Formula & Space group & System & Method & Remark & Result & experiment \\
\hline
zinc silicon arsenide & P3m1 & - & RPBE & - & density of states within about 0.2 eV of the Fermi energy 0.196 states/eV per atom; Fermi velocity averaged over the Fermi surface 3.933 10⁵ m/s & - \\
CuAu-type BiLi & - & ε_[100] = +2.4%, uniaxial & DFT (PBEsol) & - & longest Li bond length in the first coordination shell 3.410 Å & - \\
HfI$_{8}$Zr & P2 & - & DFT (PBE) & - & hole conductivity effective mass (directional harmonic mean) 0.654 m₀ & - \\
LiMg2Sn & Cm & +3% shear strain between [100] and [010] & PET-MAD-S 1.6 (machine-learned potential) & doubtful: it relaxed to a cell whose proportions differ from the given one's by over 8% & total energy per atom referenced to zero strain 0.751 meV atom⁻¹; shearing stress 0.373 GPa & - \\
GeO$_{6}$PbSi & P2 & in the SnGeSiO$_{6}$ lattice & r2SCAN0 & - & theoretical band-gap energy 4.1 eV & - \\
HfMg$_{2}$O$_{6}$Zr & Fm$\bar{3}$m & - & DFT (PBEsol) & without LO-TO splitting & highest Γ-point phonon frequency 920 cm-1 & - \\
C$_{6}$Si$_{5}$Sn & R3 & ε_[1$\bar{1}$00] = -2.25%, uniaxial & PET-OMat-S (machine-learned potential) & - & mean atomic volume 11 Å3/atom & - \\
Ta2SiGe & Immm & - & LAK & - & density of states within about 0.2 eV of the Fermi energy 0.413 states/eV per atom; Fermi velocity averaged over the Fermi surface 7.435 10⁵ m/s & - \\
bcc gold & - & - & DFT (PBEsol) & doubtful & density ρ 19.17 g/cm^3; avg. NN distance r$_{NN}$ 2.809 Å; mean Au-site bond distance (CN = 8) 2.809 Å & Au (fcc, Fm-3m): density = 19.32 g/cm³ (273 K) \\
AsBiNi$_{2}$Zn$_{2}$ & P4mm & - & DFT (PBE) & - & mean atomic volume 16 Å3/atom & - \\
AlCr$_{4}$CuS$_{8}$ & F$\bar{4}$3m & ε$_{biax}$ = +1.5% in the (001) plane & DFT (PBE) & - & density ρ 3.670 g/cm^3; avg. NN distance r$_{NN}$ 2.332 Å; minimum first-shell coordination distance d$_{min}$ of S 2.309 Å; longest S bond length in the first coordination shell 2.477 Å; strain perpendicular to the (001) plane -1.434 % & - \\
CdZn4Se5 & R3m & -1.5% biaxial strain in the (0001) plane & MACE-MPA-0 (machine-learned potential) & - & total energy per atom referenced to zero strain 3.780 meV atom⁻¹; mean biaxial stress (tension positive) -1.655 GPa & - \\
Al$_{3}$As$_{4}$Ga & Amm2 & - & CHGNet 0.3.0 (machine-learned potential) & - & mean atomic volume 24 Å3/atom & - \\
Ge$_{5}$Pb$_{3}$S$_{3}$Se$_{5}$ & - & freestanding sheet & HSEsol & doubtful & EA 4.2 eV & - \\
C$_{4}$MoTi$_{2}$Zr & C2/m & ε$_{biax}$ = +0.75% in the (001) plane & PET-OMat-S (machine-learned potential) & - & total energy per atom referenced to zero strain 2.021 meV atom⁻¹; mean biaxial stress (tension positive) 3.954 GPa & - \\
AlLaNb$_{2}$O$_{8}$ & Cm & - & r2SCAN meta-GGA & - & theoretical minimum vertical band gap 3.548 eV & - \\
LiScF4 & R-3m & +4.5% shear strain between [0001] and [1-100] & LAK & - & theoretical minimum vertical band gap 6.613 eV & - \\
fcc platinum & - & ε$_{biax}$ = +0.8% in the (001) plane & GFN1-xTB (tight binding) & - & mean atomic volume 17 Å3/atom & unstrained Pt (Fm-3m): volume = 15.08 Å³/atom (diffraction) \\
MnP-type nickel monosilicide & - & pressurized to 4 GPa & r2SCAN meta-GGA & - & mean atomic volume 12 Å3/atom & NiSi (Pnma) at ambient pressure: volume = 12.10 Å³/atom (diffraction) \\
AlCdInO$_{4}$ & R3m & under +4.5% shear between [11$\bar{2}$0] and [0001] & DFT (PBE) & - & total energy per atom referenced to zero strain 2.206 meV atom⁻¹; shearing stress 1.245 GPa & - \\
Al$_{5}$GaN$_{6}$ & P31m & ε$_{biax}$ = +1% in the (11$\bar{2}$0) plane & mBJ & - & theoretical band-gap energy 4.7 eV & - \\
chalcopyrite magnesium silicon arsenide & - & - & PBE+D2 & - & CBM effective mass 0.36 m₀ & - \\
Au6SnGe & Pmm2 & - & DFT (PBE) & - & density of states within about 0.2 eV of the Fermi energy 0.287 states/eV per atom & - \\
Ge$_{2}$Si & P3m1 & - & HSE06@PBE & - & theoretical band-gap energy 1.0 eV & - \\